Calculated properties

When Br(O) (site 1 of 3) in a sheet of AsO₂ (1/16 substitution) is calculated with r2SCAN meta-GGA (remark: doubtful), the CBM depth below vacuum is 5.84 eV.
When the (110) surface plane of Fr₃FeF₆ in Fm3̄m, no. 225 (6.8 Å slab) is calculated with GGA-PBEsol, the CBM depth below vacuum is 3.14 eV.
We ran HSE06 hybrid DFT on neutral Xeᵢ in Sr₂AuGa₄Ge₃ in P4̄m2, no. 115 (40-atom cell, μ_i = μ_i(pure element)) (remark: doubtful: it includes the strain energy of another functional's geometry) and found that its formation energy is 6.25 eV.
We ran PBEsol+SOC on a (10-10) film of La6GaSn2 (about 7 Å thick (on the ordered crystal's own axes), with Ce for the outermost La) and found that its electron work function is 3.02 eV.
We ran HSE06 hybrid DFT on S(Te) in ZnTe (1/16 substitution) and found that its calculated largest gap near E_F is 2.239 eV and its calculated E_LUMO − E_HOMO is 2.239 eV. In experiments on undoped ZnTe (F-43m), the band gap is 2.39 eV (2 K).
We ran LC-ωPBE+SOC on neutral Vac(Sn) (site 2 of 3) in Pb₃Sn₃SSe₅ in P3m1, no. 156 (periodic cell with 36 atoms) and found that its calculated largest gap near E_F is 1.103 eV and its calculated E_LUMO − E_HOMO is 0.000 eV.
When NiCo₂Ge₂ in Pmma, no. 51 is calculated with SCAN+rVV10, the near-Fermi-level density of states (DOS, window half-width ≈ 0.4 eV) is 0.617 states/eV per atom.
We ran HSE06 hybrid DFT on the (100) surface plane of tetragonal CsAgCl₂ (12.4 Å slab) and found that its calculated band gap is 3.69 eV. Experiment gives bulk CsAgCl2 (Cmcm) a band gap of 4.17 eV (powder, UV-vis absorption).
When the (101) surface plane of Hf₅PtZn₄ in P4/mmm, no. 123 (6.5 Å slab) is calculated with GGA-PBEsol, the near-Fermi-level density of states (DOS, window half-width ≈ 0.2 eV) is 0.970 states/eV per atom.
When S(Se) (next to 1 Bi and 5 Sb) in Bi₂Sb₄Se₃Te₆ in P1, no. 1 (1/6 substitution) is calculated with optB88-vdW (remark: doubtful: it includes the strain energy of another functional's geometry), the substitutional energy is -0.15 eV.
When Fe3Co5Pt in Imm2 is calculated with r2SCAN meta-GGA, the near-Fermi-level density of states (DOS, window half-width ≈ 0.4 eV) is 0.804 states/eV per atom, the spin polarization around the Fermi energy is -67.89 % and the largest atomic spin magnetic moment is 2.947 μ_B.
When the (110) surface plane of Zr₃Au in P4/mmm, no. 123 (11.3 Å slab) is calculated with HSE06 hybrid DFT (remark: doubtful: it includes the strain energy of another functional's geometry), the γ_surf is 1.69 J/m².